At the r2SCAN0 level, orthorhombic copper(II) telluride shows a Debye temperature of 189 K.
Experiment gives Rb3Nb2AsSe11 (Cc) a volume of 29.12 Å³/atom (diffraction). According to HSE06, Rb3Nb2AsSe11 [Cc] has a volume of 31 Å³ per atom.
Measurements on EuK2Se5Si (P21/c) find a volume of 28.44 Å³/atom (171 K, diffraction). At the RPBE level, EuK2Se5Si [P21/c] shows a volume of 32 Å³ per atom.
According to PBE, Heusler Ru2SnTi has an energy of formation of -0.6 eV per atom.
According to r2SCANh, cadmium silicon diphosphide (CdSiP2) [I-42d] has a highest phonon at Γ with LO-TO splitting of 513 cm⁻¹.
According to HISS, Al4B14Ba6O33 [P-1] (at the r2SCAN geometry) has a calculated band gap of 7.2 eV.
At the r2SCAN level, ytterbium dialuminide (YbAl2) [Fd-3m] shows a cohesive energy of 3.58 eV per atom.
According to revPBE+D3, tin hexaselenohypodiphosphate (Sn2P2Se6) [P21/c] has an energy of formation of -0.3 eV per atom.
In experiments on MnNi2Sn (Fm-3m), the saturation moment per atom is 0.995 μB (L2_1 Heusler). According to r2SCAN+D3, full-Heusler MnNi2Sn has a net moment of 1.1 μB per atom.
According to r2SCAN+rVV10, BaLa2O5Zn [I4/mcm] has a cohesive energy of 6.09 eV per atom.
At the HSE06, corrected for spin-orbit coupling level, zirconium(III) iodide (ZrI3) [Pmmn] shows a calculated least direct gap of 1.14 eV.
At the r2SCAN+rVV10 level, tantalum(IV) chloride (TaCl4) [C2/m] shows a cohesive energy of 4.35 eV per atom.
When CdLiP (F-43m) is measured, a = 6.087 Å (MgAgAs type). According to SCAN, half-Heusler CdLiP has a lattice constant a of 6.075 Å.
At the B3LYP level, barium manganese tetrafluoride (BaMnF4) [Cmc21] shows a calculated band gap of 5.3 eV.
When V5Si3 (I4/mcm) is measured, the formation enthalpy is -400 kJ/mol (298 K). According to AM05, D8m pentavanadium trisilicide has an energy of formation of -0.7 eV per atom.
According to r2SCAN+rVV10, iron(II) metasilicate (FeSiO3) [Pbca] (remark: in its own antiferromagnetic order) has a net moment of 0.0 μB per atom.
Experiment gives MgS (Fm-3m) a zone-centre LO phonon of 430 cm⁻¹ (NaCl type). At the PBE+D3 level, rock-salt magnesium sulphide shows a highest phonon at Γ with LO-TO splitting of 407 cm⁻¹ and a LO phonon at Γ of 407 cm⁻¹.
As measured, NiS (P63/mmc) has a formation enthalpy of -92.8 kJ/mol, or -0.481 eV/atom (NiAs type, 298 K). At the PBE0 level, α-nickel monosulfide [P63/mmc] shows an energy of formation of -0.8 eV per atom.
In experiments on EuIr2Si2 (I4/mmm), the volume is 16.78 Å³/atom (diffraction). At the r2SCAN+D3 level, EuIr2Si2 [I4/mmm] shows a volume of 17 Å³ per atom.
Measurements on Ba3V2O8 (R-3m) find an optical gap of 4.0 eV (rhombohedral, fundamental absorption boundary, optical absorption). At the B3LYP level, gurimite (barium orthovanadate) (at the r2SCAN geometry) shows a calculated least direct gap of 5.85 eV.
According to r2SCAN, tetragonal dimanganese antimonide [P4/nmm] has a cohesive energy of 3.17 eV per atom.
In experiments on Bi2Ca (Cmcm), the Debye temperature is 157 K (orthorhombic ZrSi2 type, single crystal, calorimetric, low-temperature specific heat in 500 Oe). At the PBEsol level, Bi2Ca [Cmcm] shows a longitudinal speed of sound of 2.91 km/s, a transverse speed of sound of 1.58 km/s and a Debye temperature of 168 K.
In the lab, BaSnO3 (Pm-3m) shows a shear modulus of 99.9 GPa (ceramic, 298 K, 95% dense), a Young's modulus of 244 GPa (ceramic, 298 K, 95% dense) and a Poisson's ratio of 0.22 (cubic, ceramic). At the r2SCAN0 level, cubic barium tin oxide [Pm-3m] shows an isotropic shear modulus of 111 GPa, an isotropic Young's modulus of 275 GPa, an isotropic Poisson's ratio of 0.238, an elastic constant C11 of 319 GPa, an elastic constant C12 of 102 GPa and an elastic constant C13 of 102 GPa.
Measurements on AlCNb2 (P63/mmc) find a shear modulus of 117 GPa, a Young's modulus of 294 GPa (ceramic) and a Poisson's ratio of 0.21. At the BEEF-vdW level, AlCNb2 MAX phase [P63/mmc] shows an isotropic shear modulus of 116 GPa, an isotropic Young's modulus of 285 GPa, an isotropic Poisson's ratio of 0.231, an elastic constant C11 of 313 GPa, an elastic constant C12 of 94.6 GPa and an elastic constant C13 of 119 GPa.